PBEsol run on CoPtCu (space group P3m1) finished: magnetization M = 0.63 μB per atom
PBE+U run on BaFeF5 (space group P212121) finished: magnetization M = 0.00 μB per atom
PBE run on lacunar spinel Mo4AlS8 (space group F-43m), +1.5% isotropic strain within the (001) plane finished: magnetization M = 0.00 μB per atom
PBEsol run on Ba2CoMoO6 (space group Fm-3m), -1% biaxial strain in the (001) plane finished: magnetization M = 0.30 μB per atom
PBE0 run on Mn3TeO6 (space group R-3), +2% isotropic strain within the (0001) plane (remark: not the ground state) finished: magnetization M = 1.50 μB per atom
TPSS run on Fe3PdN (space group Pm-3m), -1.5% biaxial strain in the (001) plane finished: magnetization M = 1.61 μB per atom
PBE run on WVF6Cl2 (space group Fm-3m) finished: magnetization M = 0.30 μB per atom
r2SCAN+rVV10 run on VCrS4 (space group P-6m2), on the lattice of MoCrS4 finished: magnetization M = 0.50 μB per atom
PBE run on MnNbP2 (space group P-3m1), pressurized to 1.5 GPa finished: magnetization M = 0.48 μB per atom
PBE run on KCr4Sb12 (space group Im-3) finished: magnetization M = 0.65 μB per atom
PBEsol run on Fe3CoB4 (space group Pm), ε_[010] = -1.2%, uniaxial finished: magnetization M = 0.41 μB per atom
PBE+D3 run on MgCuGe2O6 (space group R3), pressurized to 6 GPa finished: magnetization M = 0.10 μB per atom
PBEsol run on BiRuFe2O6 (space group R3) (remark: not the ground state; doubtful: the run may have ended in a false, metastable or unconverged electronic or spin state) finished: magnetization M = 0.69 μB per atom
PBE run on NbTi3O8 (space group C222) finished: magnetization M = 0.03 μB per atom
HSE06 run on LiFePO4 (space group I-4) finished: magnetization M = 0.57 μB per atom; vs experimental value: LiFePO4 (orthorhombic olivine, Pnma): saturation moment per atom 0.6286 μB (single crystal, in a saturating field, 5 K, pulsed-field magnetization)
PBE+U run on Eu3CrC3 (space group P63/m) finished: magnetization M = 3.02 μB per atom
rVV10 run on CsLiCuF4 (space group P4/mmm) finished: magnetization M = 0.14 μB per atom
AM05 run on Cr2SbTe (space group P-6m2), +2.4% isotropic strain within the (0001) plane finished: magnetization M = 1.49 μB per atom
PBEsol run on Ni2Cu (space group P-3m1) finished: magnetization M = 0.30 μB per atom
revTPSS run on Ag2MnSnS4 (space group I-42m) finished: magnetization M = 0.62 μB per atom
HSE06 run on CdCl2-type NiCl2, -1% isotropic strain within the (0001) plane finished: magnetization M = 0.67 μB per atom
PBE run on LaNiGeSi (space group Pnma) finished: magnetization M = 0.00 μB per atom
revPBE run on HfCoSi (space group F-43m) finished: magnetization M = 0.25 μB per atom
PBEsol run on Fe2CoPd (space group P4mm), on the lattice of Fe2CoNi finished: magnetization M = 1.86 μB per atom